According to WC, the (001) surface plane of FeSi-type RuGe (9.7 Å film) has a work function Φ of 4.7 eV.
At the BLYP level, the (100) surface plane of ScTaAl₂ (space group Pmn2₁, orthorhombic) (7.6 Å film) shows a work function Φ of 3.1 eV.
At the DFT-PBEsol level, the (010) surface plane of PtNiSi₂ (space group Pmc2₁, orthorhombic) (11.6 Å film) shows a work function Φ of 4.8 eV.
At the DFT-PBEsol level, the (100) surface plane of LaRhSi₃ (space group I4mm, tetragonal) (12.7 Å film) shows a work function Φ of 4.0 eV.
At the DFT (LDA) level, a two-dimensional crystal of TaSTe (space group R3m, rhombohedral) (3 layers) (remark: doubtful) shows a work function Φ of 4.5 eV.
As measured, RuO2 (P42/mnm) has a work function of 5 eV (approximate, electrode). According to DFT-r2SCAN, the (100) surface of RuO2 (space group P42/mnm) (11.2 Å film) has a work function Φ of 5.8 eV.
At the DFT-PBEsol level, the (010) surface of Ni2GeSi (space group Pmc21) (16.9 Å film) shows a work function Φ of 4.4 eV.
At the DFT-PBE level, the (110) surface plane of α-WB (space group I4₁/amd, tetragonal) (4.4 Å film) shows a work function Φ of 4.6 eV.
According to DFT-PBEsol, the (100) surface plane of Sc₃CoC₄ (space group Immm, orthorhombic) (8.5 Å film) has a work function Φ of 3.9 eV.
According to DFT-PBEsol, the (101̄0) surface plane of HfWN₂ (space group P3̄m1, trigonal) (10.1 Å film) has a work function Φ of 3.3 eV.
At the DFT-PBEsol level, the (0001) surface of AuAg3 (space group P63/mmc) (4.7 Å film) shows a work function Φ of 4.7 eV.
Measurements on NaFeAs (P4/nmm) find a work function of 2.45 eV (on the (001) face, by laser photoemission, on a cleaved crystal). According to DFT-PBE, the (100) surface plane of NaFeAs (space group P4/nmm, tetragonal) (7.9 Å film) has a work function Φ of 3.2 eV.
At the DFT-PBE level, the (101) surface plane of Co₂B (space group I4/mcm, tetragonal) (4.8 Å film) shows a work function Φ of 4.7 eV.
At the DFT-PBE level, the (001) surface plane of fcc NiH (5.6 Å film) shows a work function Φ of 4.8 eV.
At the WC level, the (001) surface plane of CaC2-type LaC₂ (16.3 Å film) shows a work function Φ of 4.1 eV.
At the DFT (LDA) level, the (100) surface plane of WPt₃ (space group I4/mmm, tetragonal) (7.8 Å film) shows a work function Φ of 5.7 eV.